Calculated properties

triclinic YTaBr2Cl6 [P1], +1% uniaxial strain along [001], other dimensions held | PBE | computed lowest direct band-gap energy E_dir: 1.661 eV
tetragonal CaPbHfTiO6 [P-42c] | PBE | volume per atom: 13 A^3/atom
monoclinic Pt4Zn3Ga3 [P2/m] | PET-OMAD-S (machine-learned potential) | G_VRH: 42.70 GPa | aggregate Young's modulus Y (VRH): 116.5 GPa
orthorhombic SnSi2O6 [C222], at 7.5 GPa | r2SCAN | m_e*: 0.62 m0
cubic KCrGeO4 [P213] | PBE+U | unit-cell parameter a: 8.087 Å
orthorhombic In2GaAsSb2 [Imm2] | r2SCAN | unit-cell parameter a: 4.421 Å | b: 13.33 Å | cell parameter along the c axis: 6.258 Å | crystal density: 5.563 g/cm³ | average nearest-neighbor distance ⟨d_NN⟩: 2.622 Å | minimum first-shell distance around In: 2.650 Å
orthorhombic ordered Nb0.75Ta0.25O2 [Cmmm] | r2SCAN | formation energy: -2.8 eV/atom
L12 Pd3Au [Pm-3m], -2% biaxial strain in the (110) plane | EAM (force field) | total energy per atom referenced to zero strain: 8.642 meV/atom | average in-plane stress (σ_xx + σ_yy)/2 (tensile > 0): -4.502 GPa
tetragonal Pt5InSi [P4/mmm] | PET-OMat-S (machine-learned potential) | lowest zone-center optical phonon frequency (negative if imaginary): 57.70 cm-1
tetragonal germanium diselenide [I-42d], +4.5% uniaxial strain along [001] | LDA (remark: doubtful: it relaxed to a cell whose proportions differ from the given one's by over 8%) | volume per atom: 25 A^3/atom
tetragonal ordered Zr0.5Ti0.5Se2 [P-4m2], at 2 GPa | PBE+D3(BJ) | volume per atom: 22 A^3/atom [experimental value: Zr0.5Ti0.5Se2 (P2/m) at ambient pressure: volume = 23.13 Å³/atom (diffraction)]
orthorhombic ordered Zn0.5Cd0.5Se0.75Te0.25 [Pmm2] | SevenNet-l3i5 (machine-learned potential) | volume per atom: 28 A^3/atom